{"formula": "orthorhombic TaScBa2O6", "sg": "Pmm2, orthorhombic", "xc": "B3LYP", "calculated band-gap energy [eV]": 2.80, "experimental value": "TaScBa2O6 (Fm-3m): band gap = 4.66 eV (powder, diffuse reflectance)"}
{"formula": "tetragonal MgKP", "sg": "P4/nmm, tetragonal", "xc": "DFT (PBEsol)", "calculated band-gap energy [eV]": 1.76}